cubic BaSnO3 in Pm-3m, +2.4% biaxial strain in the (110) plane | rigid-ion Morse (force field) | volume 14.5 Å³ per atom [observed: unstrained BaSnO3 (Pm-3m): volume 13.87 Å³/atom (diffraction)]
Cd5PbTe6 in #12 | PET-MAD-S 1.6 (machine-learned potential) | bulk modulus 47 GPa
CuO2Sn in #99 | rev-vdW-DF2 | volume 16.1 Å³ per atom
F3SnTl in #221 | SevenNet-l3i5 (machine-learned potential) | energy of formation -2.05 eV per atom
rhombohedral BaO3Ti, ε_biax = +2.4% in the (0001) plane | vdW-DF-cx | calculated smallest direct gap 2.825 eV [observed: unstrained BaO3Ti (tetragonal, P4mm): smallest direct gap 3.05 eV (single crystal, 298 K, from k^2 extrapolation, optical absorption edge)]
Ge3Si in P-4m2 | DFT (PBEsol) | bulk modulus 75 GPa
Al2InN4Sc in #156, at 3 GPa | WC | calculated band gap 1.60 eV
N2NbZr in #187, lattice parameters set to TiNbN2 values | DFT (PBEsol) | mean distance to the nearest neighbour 2.136 Å | mean distance from the Zr site to its 6 nearest neighbours 2.183 Å
Ba2ZrRuO6 in Fm-3m, on the lattice of Ba2TiRuO6 | r2SCAN meta-GGA | net moment 0.20 μB per atom
BiAlO3 in P4mm | PW91 (remark: doubtful: it includes the strain energy of another functional's geometry) | energy of formation -2.18 eV per atom
TaTi in #65 | EAM (force field) (remark: without LO-TO splitting) | top optical phonon 243 cm⁻¹
Mg3SSeTe in #44 | DFT (PBE) | density 3.101 g/cm³ | mean distance to the nearest neighbour 2.585 Å | lattice constant a 4.307 Å | lattice constant b 4.310 Å | lattice constant c 17.98 Å | mean distance from the Mg site to its 4 nearest neighbours 2.628 Å